Computed values

Task: estimate the DFT-PBE result for ZrTaSiGe (Pmmm, orthorhombic) (at 8 GPa).
Answer: cell volume per atom 16.7 Å3/atom

Task: estimate the DFT-PBE result for Zn<sub>2</sub>SbBr (R-3m, rhombohedral).
Answer: cell volume per atom 24.4 Å3/atom

Task: estimate the DFT-r2SCAN result for Ag<sub>2</sub>In<sub>2</sub>NF (P4mm, tetragonal) (at 10 GPa).
Answer: cell volume per atom 15.1 Å3/atom

Q: What does PET-OMat-S (machine-learned potential) give for corundum-type Ti<sub>2</sub>O<sub>3</sub> (R-3c, rhombohedral) (+2% biaxial strain in the (0001) plane)?
A: The cell volume per atom is 10.8 Å3/atom.
When unstrained Ti2O3 (R-3c) is measured, the volume is 10.44 Å³/atom (diffraction).

Task: estimate the BLYP result for HgTe (F-43m).
Answer: cell volume per atom 39.2 Å3/atom
When HgTe (F-43m) is measured, the volume is 33.85 Å³/atom (diffraction).

Task: estimate the PET-OMAD-S (machine-learned potential) result for PbHgZnTe<sub>3</sub> (P3m1, trigonal).
Answer: cell volume per atom 35.3 Å3/atom

Task: estimate the MACE-MPA-0 (machine-learned potential) result for Pt10AuAlP2 (Pmmm).
Answer: cell volume per atom 15.5 Å3/atom

Task: estimate the DFT-PBE result for PbSi (Pm-3m, cubic).
Answer: cell volume per atom 24.1 Å3/atom

Task: estimate the DFT-r2SCAN result for ferroelectric LiTaO<sub>3</sub> (R3c, rhombohedral).
Answer: cell volume per atom 10.5 Å3/atom
Measurements on LiTaO3 (R3c) find a volume of 10.56 Å³/atom (diffraction).

Q: What does SevenNet-0 (machine-learned potential) give for ZrCoAs (F-43m, cubic)?
A: The cell volume per atom is 16.9 Å3/atom.

Q: What does DFT-PBEsol give for ordered HgS<sub>0.5</sub>Se<sub>0.5</sub> (P3m1, trigonal)?
A: The cell volume per atom is 27.2 Å3/atom.

Task: estimate the DFT-PBEsol result for VIr2TaO8 (Cmm2).
Answer: cell volume per atom 10.7 Å3/atom

Q: What does rev-vdW-DF2 give for AlB<sub>3</sub>N<sub>4</sub> (P-6m2, hexagonal) (at 2 GPa)?
A: The cell volume per atom is 10.1 Å3/atom.

Task: estimate the PET-OMAD-S (machine-learned potential) result for TaSiC<sub>2</sub> (Pm, monoclinic).
Answer: cell volume per atom 12.2 Å3/atom

Task: estimate the PET-OMat-S (machine-learned potential) result for CoNi<sub>4</sub>Cu<sub>5</sub> (P-6m2, hexagonal).
Answer: cell volume per atom 11.2 Å3/atom

Q: What does SevenNet-l3i5 (machine-learned potential) give for Na<sub>2</sub>TaNbO<sub>6</sub> (P4/mmm, tetragonal)?
A: The cell volume per atom is 12.8 Å3/atom.